trigonal InGa3P2Sb2 [No. 156], with the lattice vectors of InAl3P2Sb2 by PET-OMat-S (machine-learned potential) (remark: without LO-TO splitting) → ω_max(Γ) 330 cm^-1
tetragonal AgCuGa2 [No. 139] by r²SCAN → V/N 15.3 Å³/atom
tetragonal CuAg8 [No. 139] by PBEsol → lowest optical-branch frequency at the BZ center (negative for an imaginary mode) 85.18 cm^-1
Ba2SrCa7Cd2 [I4mm] by r²SCAN → V/N 42.2 Å³/atom
AuZn [P-6m2] by HSE12s (remark: doubtful) → average Fermi velocity 11.52 10⁵ m/s
tetragonal Sc2S [No. 129], -0.75% (100) biaxial strain by r²SCAN → density of states within about 0.2 eV of the Fermi energy 0.692 states/eV per atom, strain energy 0.870 meV per atom, mean in-plane stress (negative in compression) -0.966 GPa
hexagonal TiGaB [No. 187], +0.5% (0001) biaxial strain by PBEsol → strain perpendicular to the (0001) plane -0.320 %
rhombohedral NbMo3S8 [No. 160] by r²SCAN → density of states within about 0.4 eV of the Fermi energy 0.319 states/eV per atom
Sn3Si7 [R3m], on the lattice of Ge3Si7 by MS-B86bl → calculated bandgap energy 0.00 eV
orthorhombic InGaP2 [No. 65] by LDA → calculated direct band gap 0.898 eV [measured: Ga0.5In0.5P (alloy, F-43m): band gap 1.98 eV]
rhombohedral KTaO3 [No. 148] by PET-OMat-S (machine-learned potential) → mean phonon thermal conductivity κ_ph at a temperature of 300 K 3.605 W m-1 K-1, κ_L (⊥ c, 300 K) 4.459 W m-1 K-1, lattice thermal conductivity in the c direction at 300 K 1.899 W m-1 K-1, isotropic average of the lattice thermal conductivity tensor at 300 K in the absence of isotopic disorder 3.610 W m-1 K-1 [measured: KTaO3 (Pm-3m): thermal conductivity 13.1 W/(m K) (300 K)]
tetragonal TiPtO4 [No. 109] by SG4 → V/N 10.7 Å³/atom
zinc-blende AlAs [F-43m], -1% biaxial strain in the (111) plane by DSH → calculated direct band gap 3.169 eV [measured: unstrained AlAs (F-43m): smallest direct gap 3.01 eV (300 K)]
trigonal HfPt2S5Se [No. 156] by rVV10 → C44 15.71 GPa, Poisson's ratio (Hill) 0.241
6H-SiC [P63mc], +3% biaxial strain in the (11-20) plane by PBEsol → static k value 10.9 [measured: unstrained SiC (6H, P63mc): static permittivity 10 (300 K)]
rhombohedral YInS2 [No. 166] by SCAN → calculated direct band gap 2.390 eV